Computed values

ScGaN2 (space group P-3m1)
functional: PET-OMat-S (machine-learned potential)
formation energy from the elements: -1.0 eV per atom

CdCl2-type NiCl2 (space group R-3m)
functional: r²SCAN+rVV10
volume: 20 Å^3/atom
experiment: volume = 20.31 Å³/atom (diffraction)

Th2Ga (space group I4/mcm)
functional: r²SCAN+SOC
mean density of states in a window of roughly ±0.2 eV centred on EF: 0.882 states/eV per atom

Ge2SSe (space group P21/m), +3.6% (001) biaxial strain
functional: rev-vdW-DF2
me*: 0.28 m0

Hf3ZrMo8 (space group R3m), -0.8% (0001) biaxial strain
functional: GGA-PBEsol
mean density of states in a window of roughly ±0.4 eV centred on EF: 0.593 states/eV per atom
energy difference ΔE with respect to the unstrained lattice: 2.201 meV atom⁻¹
mean in-plane stress σ∥ (positive = tensile): -2.482 GPa

TiMoTe4, two-dimensional (2D) nanosheet, +2% uniaxial strain along the shortest lattice vector, other dimensions fixed
functional: rev-vdW-DF2
remark: doubtful
WF: 5.1 eV

InB2N3 (space group P3m1)
functional: HSEsol
calculated Eg (direct): 0.631 eV

KZn2BO3Cl2 (space group R32), ε_biax = +1.6% in the (0001) plane, all other strains zero
functional: PBE+D3
calculated Eg (direct): 4.218 eV

γ-ZnCl2
functional: revPBE+D3(BJ)
G_VRH: 10.69 GPa
modulus of elasticity (Hill average): 27.51 GPa
single-crystal elastic constant C11: 60.47 GPa
single-crystal elastic constant C12: 2.40 GPa
single-crystal elastic constant C13: 14.89 GPa

rutile SnO2 (space group P42/mnm), -0.75% biaxial strain in the (110) plane
functional: DFT-LDA
calculated energy gap: 1.1 eV
experiment: unstrained SnO2 (P42/mnm): band gap = 3.5 eV (approximate)

Li3FeN2 (space group Ibam), applied [001]–[100] shear of +3.6%
functional: GGA-PBE
mean nearest-neighbor separation: 1.985 Å
min. N–1NN distance: 1.900 Å
maximum first-shell bond length around nitrogen: 2.196 Å

Cd2HgTe3 (space group I-4m2), ε_biax = -2.4% in the (001) plane, all other strains zero
functional: r²SCAN
remark: without LO-TO splitting
ω_max(Γ): 159 cm⁻¹

MoS2, two-dimensional (2D) nanosheet, uniaxial strain εxx = +1.5%, x ∥ shortest lattice vector
functional: GGA-PBE
electron affinity (EA): 4.4 eV

GeBi2Te4, two-dimensional (2D) nanosheet
functional: GGA-PBE
average in-plane Young's modulus of the sheet: 78.45 N/m

Z phase (NbCrN), ε_biax = +2.4% in the (001) plane, all other strains zero
functional: GGA-PBE
mean nearest-neighbor separation: 2.079 Å
min. Nb–1NN distance: 2.202 Å
maximum first-shell bond length around niobium: 2.314 Å

BiSbSeTe2, two-dimensional (2D) nanosheet, in-plane strain: +1.5%, biaxial
functional: GGA-PBEsol
remark: doubtful
ionization potential: 5.1 eV

NaLiClBr (space group R3m), 1 GPa
functional: MACE-MPA-0 (machine-learned potential)
volume: 21 Å^3/atom

Ta2SiGe (space group Pmmm)
functional: LAK
mean density of states in a window of roughly ±0.2 eV centred on EF: 0.404 states/eV per atom

Pb5SeTe4 (space group I4/mmm)
functional: GGA-PBE
unit-cell parameter a: 4.603 Å
unit cell dimension c: 32.48 Å
crystallographic density Dx: 7.843 g/cm³
mean nearest-neighbor separation: 3.206 Å
min. Pb–1NN distance: 3.108 Å
maximum first-shell bond length around lead: 3.336 Å

MgZn3O4 (space group I-42m), +0.75% (100) biaxial strain
functional: PET-OMat-S (machine-learned potential)
energy difference ΔE with respect to the unstrained lattice: 0.498 meV atom⁻¹
mean in-plane stress σ∥ (positive = tensile): 0.826 GPa

HgZnF4 (space group I41/amd)
functional: PBE+rVV10L
calculated Eg (direct): 1.503 eV

IrRhPd2 (space group C2/m), -1% [001] uniaxial strain
functional: GGA-PBEsol
volume: 14 Å^3/atom

cubic perovskite AgNbO3
functional: SevenNet-l3i5 (machine-learned potential)
volume: 13 Å^3/atom
experiment: AgNbO3 (Pbcm): volume = 12.15 Å³/atom (292 K, diffraction)

CoPt3Ge2Si2 (space group Pm)
functional: PET-OMat-S (machine-learned potential)
formation energy from the elements: -0.5 eV per atom

Pt2NiGe2 (space group Amm2), +1% uniaxial strain along [100]
functional: GGA-PBE
volume: 16 Å^3/atom

FePtNi6 (space group P4/mmm)
functional: optB88-vdW
net magnetization: 0.8 μB per atom

In2GaAs3 (space group P3m1), P3m1 order with 17% unlike pairs
functional: GGA-PBE
calculated energy gap: 0.0 eV

TiMoSeTe3 (space group P3m1)
functional: rev-vdW-DF2
formation energy from the elements: -0.5 eV per atom

SrLaGaO4 (space group I4mm), -1.5% (110) biaxial strain
functional: PBE+D3
remark: doubtful
hole effective mass (harmonic mean over directions): 2.267 m0

TaNbP2 (space group Pmm2), -2% (001) biaxial strain
functional: PET-OMAD-S (machine-learned potential)
volume: 15 Å^3/atom

Sr4Pb3 (space group I-43d)
functional: PET-OMat-S (machine-learned potential)
softest optical mode frequency at q = 0 (negative if unstable): 26.03 cm⁻¹

Mg4I5Br3, two-dimensional (2D) nanosheet, in-plane strain: +4.5%, biaxial
functional: GGA-PBE
electron affinity (EA): 3.1 eV